DFT results

Within DFT (PBEsol), MnVAsP (P3m1) (at 4.5 GPa) is found to have a net magnetic moment μ of 0.35 μ_B/atom.
Within DFT (PBE), CoPdNi (#164) is found to have a density of states N(E) averaged over approximately EF ± 0.2 eV of 1.206 states/eV per atom, a spin polarisation near the Fermi level of -71.32 % and a highest spin magnetic moment among all atomic sites of 1.822 μB.
Within DFT (PBE), ordered Ga0.5Al0.5P0.25As0.75 (#8) is found to have an electron band mass of 0.08 mₑ.
Within DFT (PBE), zinc metastannate (#12) (under 6 GPa) is found to have a maximum first-shell Sn–neighbour separation r_max of 2.201 angstrom and a volume strain εV of -4.605 %.
ordered Hf0.25Ti0.75Si (#47) (+4.5% equibiaxial strain in (010)) was studied in DFT (PBE) (remark: doubtful: the k-mesh, or the interpolation on it, may be too coarse), where its density of states N(E) averaged over approximately EF ± 0.2 eV equals 0.524 states/eV per atom.
Within DFT (PBE), icosahedral boron arsenide (B6As) is found to have a lowest optical phonon frequency at Γ (imaginary shown as negative) of 225.9 cm-1, a relative permittivity εr (electronic contribution, averaged over directions) of 7.685, an orientationally averaged refractive index in the long-wavelength limit of 2.772 and an optical birefringence (extraordinary minus ordinary) of 0.033.
Li2CO3 (P63/mmc) was studied in mBJ, where its calculated Eg (direct) equals 6.658 eV. As measured, Li2CO3 (C2/c) has an optical gap of 7.5 eV (roughly, between 7.1 and 7.6 eV by the onset's assumed shape, at 295 K, by reflection electron energy loss spectroscopy).
Within revTPSS, a 2D form of ordered W0.5Mo0.5Te2 (ε_biax = +2.4% in plane) is found to have an ionization potential (IP) of 4.96 eV.
Hf3Zr2Si4N (#160) was studied in SevenNet-l3i5 (machine-learned potential) (remark: doubtful: it relaxed to a cell whose proportions differ from the given one's by over 8%), where its ΔEf equals -0.81 eV per atom.
Within HSE06 hybrid DFT, a sheet of ZrSnS2Se2 is found to have a calculated Eg of 0.18 eV.
Within optB88-vdW, PbZnSiS4 (#160) (under 4.5 GPa) is found to have a density of states N(E) averaged over approximately EF ± 0.2 eV of 0.310 states/eV per atom.
MgCd2Te3 (#44) was studied in PBE0@PBE, where its calculated Eg equals 2.67 eV.
Within DFT (PBEsol), ordered Hf0.25Zr0.25Ti0.5S2 (#6) (-1.2% equibiaxial strain in (001)) is found to have a calculated Eg of 0.36 eV.
In2AlPSb2 (P3m1) (on the lattice of In2AlAsSb2) was studied in DFT (PBEsol), where its average nearest-neighbour interatomic distance equals 2.616 angstrom and its ⟨dNN⟩ (P site, 4-fold coordination) equals 2.597 angstrom.
Within LAK, VPtTe4 (#10) is found to have a density of states N(E) averaged over approximately EF ± 0.2 eV of 0.398 states/eV per atom, a spin polarisation near the Fermi level of 18.20 % and a highest spin magnetic moment among all atomic sites of 1.861 μB.
Within DFT-LDA, Ta2V2C3Si (#160) is found to have a density of states N(E) averaged over approximately EF ± 0.2 eV of 0.573 states/eV per atom.
ZrGeO4 (Cmmm) was studied in DFT (PBEsol), where its average nearest-neighbour interatomic distance equals 1.942 angstrom, its unit cell dimension a equals 6.537 angstrom, its b lattice parameter equals 6.679 angstrom, its c-axis length equals 3.060 angstrom and its ⟨dNN⟩ (Zr site, 6-fold coordination) equals 2.077 angstrom.
Bi2SeTe2 (#160) was studied in PBE+D3(BJ), where its elastic stiffness c33 equals 50.47 GPa, its elastic stiffness c44 equals 34.52 GPa and its isotropic Poisson ratio (VRH) equals 0.249.
Within WC, bcc iron (#229) is found to have a volume per atom of 10.9 Å³ per atom. As measured, it has a volume of 11.73 Å³/atom (diffraction).
Cu3Au-type PdCu3 (at the lattice parameters of AuCu3) was studied in EAM (force field), where its bulk modulus K equals 112 GPa.
Within DFT (PBEsol), half-Heusler ScNiSb is found to have a volume per atom of 18.3 Å³ per atom.
B20 nickel monosilicide (+1% equibiaxial strain in (001)) was studied in DFT (PBE), where its volume per atom equals 11.6 Å³ per atom. As measured, unstrained NiSi (Pnma) has a volume of 12.15 Å³/atom (diffraction).
Pt2PdNiSi4 (#6) (-2% equibiaxial strain in (100)) was studied in DFT (PBEsol), where its unit cell dimension a equals 5.559 angstrom, its b lattice parameter equals 3.453 angstrom, its c-axis length equals 5.754 angstrom, its theoretical density equals 10.04 g cm⁻³, its average nearest-neighbour interatomic distance equals 2.357 angstrom and its minimum first-shell distance around Si equals 2.322 angstrom.
B-niobium(V) oxide (-1% uniaxial strain parallel to [100]) was studied in DFT (PBEsol), where its E(ε) − E(0) equals 0.885 meV/atom and its σ (uniaxial, tension positive) equals -2.260 GPa.
ordered In0.5Al0.5Bi (#38) was studied in RPBE, where its density of states N(E) averaged over approximately EF ± 0.2 eV equals 0.397 states/eV per atom, its mean Fermi velocity ⟨vF⟩ equals 8.915 10⁵ m/s, its isotropic shear modulus μ (Hill approximation) equals 19.73 GPa, its Young's modulus (Voigt–Reuss–Hill average) equals 50.11 GPa, its isotropic Poisson ratio (VRH) equals 0.270 and its isotropic aggregate VP equals 2.840 km/s.
Within r2SCAN meta-GGA, ordered Sc0.75Al0.25N (#12) is found to have a ΔEf of -1.91 eV per atom.
Within revPBE, MgFeTe2 (#115) (remark: not the ground state) is found to have a bulk modulus K of 38 GPa.
cubic CsO4Cl (F-43m) was studied in PBE+D3(BJ) (remark: doubtful), where its mh* (harmonic average over directions) equals 4.203 mₑ.
A sheet of GeSe2 (+3.2% biaxial strain in its plane) was studied in DFT (PBEsol), where its lowest optical phonon frequency at Γ (imaginary shown as negative) equals 91.16 cm-1.
WV3C4 (#164) was studied in PET-MAD-S 1.6 (machine-learned potential), where its lowest optical phonon frequency at Γ (imaginary shown as negative) equals 117.5 cm-1.
ordered Hf0.5Zr0.5N (#123) (+1% equibiaxial strain in (100)) was studied in DFT (PBEsol), where its calculated Eg equals 0.00 eV.
ReNiBi (F-43m) was studied in DFT (PBE), where its net magnetic moment μ equals 0.93 μ_B/atom.